First-principles data

| formula | space group | system | measured | functional | remark | cell volume per atom [A^3/atom] |
|---|---|---|---|---|---|---|
| WKCsO₂F₄ | Cm | - | - | DFT (r2SCAN) | - | 18.0 |
| LaPdP | P63/mmc | - | - | AM05 | - | 20.4 |
| β-cristobalite SiO₂ | I4̄2d | +2% uniaxial strain along [100] | unstrained SiO2 (P3221): volume = 12.57 Å³/atom (diffraction) | non-SCC DFTB (tight binding) | - | 14.4 |
| Mg₃BN₃ | P4/mmm | +1% biaxial strain in the (001) plane | unstrained Mg3BN3 (P63/mmc): volume = 12.46 Å³/atom (diffraction) | DFT-PBEsol | - | 10.8 |
| Cu₃K₂CsAs₂ | R3̄m | - | - | r2SCAN+SOC | - | 26.0 |
| zincblende Si₀.₅Ge₀.₅ | - | +1.2% biaxial strain in the (110) plane | - | DFT-PBEsol | - | 21.6 |
| LaFBr2 | P63/mmc | - | - | r2SCAN+D3(BJ) | - | 26.9 |
| CdScLaMg | F4̄3m | - | - | DFT (LDA) | - | 25.1 |
| TaZr₃Si₄Te₄ | I4mm | - | - | r2SCAN+D3(BJ) | - | 22.0 |
| Ru₂Sc₃Mg | P4/mmm | - | - | DFT-PBEsol | - | 18.4 |
| Sn₂Ge₄SiC | Fmm2 | - | - | SevenNet-0 (machine-learned potential) | doubtful: it relaxed to a cell whose proportions differ from the given one's by over 8% | 22.4 |
| CsLiSe | P4/nmm | - | - | DFT-PBEsol | - | 27.9 |
| RbCsS | R3̄m | - | - | mBEEF | - | 43.3 |
| ZnCdMgS₃ | Cm | - | - | r2SCAN+D3(BJ) | - | 22.1 |
| CdSnGeZnSe₄ | Pm | - | - | MACE-MPA-0 (machine-learned potential) | - | 27.7 |
| ordered GeS₀.₅Te₀.₅ | Cm | +0.5% biaxial strain in the (001) plane | - | DFT (r2SCAN) | doubtful: it relaxed to a cell whose proportions differ from the given one's by over 8% | 25.2 |
| Ge₂Si₃C₂ | R3m | at 4 GPa | - | DFT (r2SCAN) | - | 14.5 |
| Mg3HgS2Se2 | R3m | - | - | SevenNet-0 (machine-learned potential) | - | 26.0 |
| K₃H₂F | P3̄m1 | - | - | r2SCAN+D3(BJ)+SOC | - | 20.5 |
| Ca7LaZn2 | Amm2 | - | - | DFT (r2SCAN) | - | 35.0 |
| β-GaS | P63/mmc | +1.5% uniaxial strain along [0001] | unstrained GaS (P63/mmc): volume = 21.57 Å³/atom (diffraction) | vdW-DF-C09 | - | 21.7 |
| ordered In₀.₅Ga₀.₅N | P3m1 | -1% uniaxial strain along [0001] | - | DFT (r2SCAN) | - | 13.4 |
| Lu2OSeF2 | R-3m | +2% biaxial strain in the (11-20) plane | - | SevenNet-l3i5 (machine-learned potential) | - | 15.1 |
| In3BN3P | P3m1 | +1% biaxial strain in the (11-20) plane | - | DFT (r2SCAN) | - | 15.0 |